spinel zinc gallium oxide was studied in PET-OMAD-S (machine-learned potential), where its average volume per atom equals 10 Å^3/atom.
Within DFT (PBEsol), cadmium(II) telluride (external pressure of 1 GPa) is found to have an average volume per atom of 33 Å^3/atom. As measured, CdTe (F-43m) at ambient pressure has a volume of 34.01 Å³/atom (diffraction).
gold (-1% (001) biaxial strain) was studied in DFT (PBE), where its average volume per atom equals 18 Å^3/atom. In the lab, unstrained Au (Fm-3m) shows a volume of 16.96 Å³/atom (diffraction).
Within PET-OMat-S (machine-learned potential), defect chalcopyrite Al2HgS4 is found to have an average volume per atom of 23 Å^3/atom. In experiments on it, the volume is 22.07 Å³/atom (diffraction).
AlBP2 in P3m1 was studied in PET-OMat-S (machine-learned potential), where its average volume per atom equals 16 Å^3/atom.
Within DFT (PBE), rock salt sodium fluoride in Fm-3m is found to have an average volume per atom of 13 Å^3/atom. Experimentally, NaF (Fm-3m) has a volume of 12.49 Å³/atom (341 K, diffraction).
Within DFT-LDA, α-Ti in P63/mmc is found to have an average volume per atom of 16 Å^3/atom. Experimentally, it has a volume of 17.66 Å³/atom (diffraction).
Within DFT (PBEsol), zinc(II) oxide is found to have an average volume per atom of 12 Å^3/atom. In experiments on it, the volume is 11.90 Å³/atom (298 K, diffraction).
Within DFT-LDA, 1T-LiTiS2 in P-3m1 (-0.8% biaxial strain in the (11-20) plane) is found to have an average volume per atom of 15 Å^3/atom. In the lab, unstrained LiTiS2 (P-3m1) shows a volume of 16.03 Å³/atom (diffraction).
alpha-elemental tin (-1.2% (111) biaxial strain) was studied in DFT (PBEsol), where its average volume per atom equals 34 Å^3/atom. As measured, unstrained Sn (Fd-3m) has a volume of 34.19 Å³/atom (diffraction).
Within PET-OMAD-S (machine-learned potential), rutile magnesium difluoride (external pressure of 9 GPa) is found to have an average volume per atom of 10 Å^3/atom. When MgF2 (P42/mnm) at ambient pressure is measured, the volume is 10.88 Å³/atom (diffraction).
Na2O in Fm-3m was studied in DFT (PBE), where its average volume per atom equals 15 Å^3/atom. Measurements on it find a volume of 14.25 Å³/atom (diffraction).
Bi2LaO4Cl in P4/mmm was studied in rVV10, where its average volume per atom equals 18 Å^3/atom.
Within DFT (r2SCAN), ScZrN2 in Pmmn (superlattice with 2/2 periodicity) is found to have an average volume per atom of 12 Å^3/atom.
MoZrN2 in P-6m2 was studied in DFT (PBE), where its average volume per atom equals 11 Å^3/atom.
GaInN2 in P3m1 was studied in DFT (r2SCAN), where its average volume per atom equals 14 Å^3/atom.
In2IrLi in Fm-3m was studied in DFT (PBEsol), where its average volume per atom equals 17 Å^3/atom. In the lab, it shows a volume of 16.88 Å³/atom (diffraction).
Within DFT (r2SCAN), CoSn2 in I4/mcm is found to have an average volume per atom of 18 Å^3/atom. Experiment gives it a volume of 18.42 Å³/atom (diffraction).
Cu2ICl in P-4m2 was studied in DFT (PBEsol), where its average volume per atom equals 22 Å^3/atom.
tantalum monophosphide in I41md was studied in DFT (PBEsol), where its average volume per atom equals 15 Å^3/atom.
MoW in P4/nmm was studied in DFT (r2SCAN), where its average volume per atom equals 16 Å^3/atom.
Within DFT (PBE), GeSi3 in P3m1 is found to have an average volume per atom of 21 Å^3/atom.
NbRb3O8 in I-42m was studied in DFT (PBEsol), where its average volume per atom equals 16 Å^3/atom.
Al5TaTi2 in P4/mmm was studied in RPBE, where its average volume per atom equals 16 Å^3/atom.